Calculated properties

We ran PBE on PtIrSi2 (space group P21/m) (under biaxial strain of +1% in the (010) plane) and found that its unit cell dimension a is 5.527 angstrom, its lattice parameter b is 3.549 angstrom, its unit-cell edge length c is 6.156 angstrom, its D_calc is 12.20 g cm⁻³, its average distance from each atom to its closest neighbor is 2.428 angstrom and its shortest Ir nearest-neighbour distance is 2.414 angstrom.
When ordered Al0.5Ga0.5N (space group P4/mmm) is calculated with PBEsol, the unit cell dimension a is 2.926 angstrom, the unit-cell edge length c is 4.142 angstrom, the D_calc is 5.840 g cm⁻³ and the average distance from each atom to its closest neighbor is 2.069 angstrom.
Measurements on Ir2P (Fm-3m) find a volume of 14.19 Å³/atom (diffraction). When Ir2P (space group Fm-3m) is calculated with PBEsol, the V/N is 14.1 Å³/atom.
We ran PBEsol on ordered W0.75Mo0.25 (space group P2/m) and found that its electronic DOS in a window of about ±0.2 eV centered on the Fermi energy is 0.471 states/eV per atom and its average Fermi velocity is 7.547 10⁵ m/s.
When CdBeNBr (space group P3m1) (under an applied pressure of 5 GPa) is calculated with PBEsol, the V/N is 16.9 Å³/atom.
We ran PET-OMAD-S (machine-learned potential) on InGaPSb (space group Pmm2) and found that its V/N is 26.8 Å³/atom.
We ran LDA on HfGeSiS6 (space group P2) (remark: doubtful: it includes the strain energy of another functional's geometry) and found that its formation energy is -0.54 eV per atom.
When CoIr7Sc4 (space group C2/m) is calculated with r2SCAN (remark: doubtful: it includes the strain energy of another functional's geometry), the formation energy is -0.76 eV per atom.
We ran PBE on GaAlAsSb (space group R3m) (remark: without LO-TO splitting) and found that its highest optical phonon frequency at Γ is 345 cm⁻¹.
In experiments on unstrained TiO2 (anatase, I41/amd), the electron mass is 1 m_e (approximate). We ran mBJ on anatase TiO2 (under biaxial strain of +1.5% in the (100) plane) and found that its electron band mass is 0.88 m₀.
In experiments on Li8GeO6 (P63cm), the volume is 9.37 Å³/atom (diffraction). We ran PBEsol on Li8GeO6 (space group R-3) and found that its V/N is 8.0 Å³/atom.
We ran PBEsol on Al2SbP (space group P-4m2) (Pm order with 67% unlike pairs) and found that its V/N is 24.6 Å³/atom.
We ran r2SCAN on a sheet of ZrVSe3Te (remark: doubtful) and found that its vacuum work function is 5.24 eV.
Experiment gives Al2CdS4 (I-4) at ambient pressure a volume of 22.82 Å³/atom (diffraction). When defect chalcopyrite Al2CdS4 (space group I-4) (under an applied pressure of 6 GPa) is calculated with PBEsol, the V/N is 19.7 Å³/atom.
When Cs2SeBr6 (space group Fm-3m) (under biaxial strain of -1% in the (001) plane) is calculated with PBEsol, the D_calc is 4.549 g cm⁻³, the average distance from each atom to its closest neighbor is 2.834 angstrom, the shortest Br nearest-neighbour distance is 2.575 angstrom, the first-shell Br bond distance (max.) is 2.578 angstrom and the strain perpendicular to the (001) plane is 0.897 %.
When cotunnite-type PbF2 (under biaxial strain of +0.5% in the (010) plane) is calculated with PBEsol, the E_strain is 0.188 meV/atom and the ⟨σ_∥⟩ (tension positive) is 0.372 GPa.
We ran PBEsol on BiIn2 (space group P6/mmm) and found that its V/N is 28.5 Å³/atom.
When Sn2Ni3Au3 (space group P-6m2) is calculated with MACE-MPA-0 (machine-learned potential), the single-crystal elastic constant C11 is 101.0 GPa, the single-crystal elastic constant C12 is 101.7 GPa, the single-crystal elastic constant C13 is 110.2 GPa, the single-crystal elastic constant C33 is 173.2 GPa and the single-crystal elastic constant C44 is 38.70 GPa.
When K0.5Bi0.5TiO3 (alloy, P4mm) is measured, the optical gap is 3.01 eV (ceramic, direct, UV-visible). When Ti2BiKO6 (space group Fm-3m) is calculated with LDA, the theoretical direct gap E_g,dir is 1.754 eV.
When NbMo3S6Se2 (space group Pm) is calculated with GFN1-xTB (tight binding), the electronic DOS in a window of about ±0.4 eV centered on the Fermi energy is 0.323 states/eV per atom.
When AlH2F (space group P4/mmm) is calculated with PBEsol (remark: without LO-TO splitting), the highest optical phonon frequency at Γ is 1954 cm⁻¹.
We ran PBEsol on PdAu (space group Pm-3m) and found that its D_calc is 15.94 g cm⁻³, its average distance from each atom to its closest neighbor is 2.738 angstrom, its unit cell dimension a is 3.162 angstrom and its mean bond length between the Au site and its 8 nearest neighbours is 2.738 angstrom.
When Sn2CuAu (space group C2/m) (-3% strain applied along the [001] axis) is calculated with SCAN (remark: doubtful), the E_strain is 10.63 meV/atom.
When Ga3AlO6 (space group R3) (+3% biaxial strain in the (0001) plane) is calculated with PBE, the strain perpendicular to the (0001) plane is -1.843 %.
We ran GFN1-xTB (tight binding) on VTi4CN4 (space group R3m) and found that its wavenumber of the lowest-lying optical phonon at the Brillouin zone centre (negative if imaginary) is 91.59 cm⁻¹.
When Zn6STe5 (space group Cm) is calculated with PBE, the V/N is 27.6 Å³/atom.
We ran PET-MAD-S 1.6+D3(BJ) (machine-learned potential) on Bi2TeI (space group R-3m) and found that its V/N is 37.8 Å³/atom.
As measured, BaZrO3 (Pm-3m) has a = 4.193 Å (cubic perovskite) and a density of 6.26 g/cm³ (pycnometry). We ran PBEsol on cubic BaZrO3 (space group Pm-3m) and found that its unit cell dimension a is 4.183 angstrom, its D_calc is 6.276 g cm⁻³, its average distance from each atom to its closest neighbor is 2.265 angstrom, its shortest Ba nearest-neighbour distance is 2.958 angstrom and its first-shell Ba bond distance (max.) is 2.958 angstrom.
We ran WC on GaPdLiCl6 (space group P-31c) (remark: doubtful: it includes the strain energy of another functional's geometry) and found that its formation energy is -0.99 eV per atom.
We ran r2SCAN0 on ordered Na0.75Li0.25S (space group P3m1) (under biaxial strain of +2% in the (0001) plane) (remark: doubtful: the k-points may have missed a band edge, or a crossing of bands) and found that its theoretical electronic band gap is 3.42 eV.
We ran PBE on cubic Na3SbSe4 (space group I-43m) (under biaxial strain of -1.2% in the (001) plane) and found that its E_strain is 0.981 meV/atom and its ⟨σ_∥⟩ (tension positive) is -0.404 GPa.
We ran WC on elpasolite ScKRb2F6 (space group Fm-3m) and found that its electron band mass is 0.52 m₀.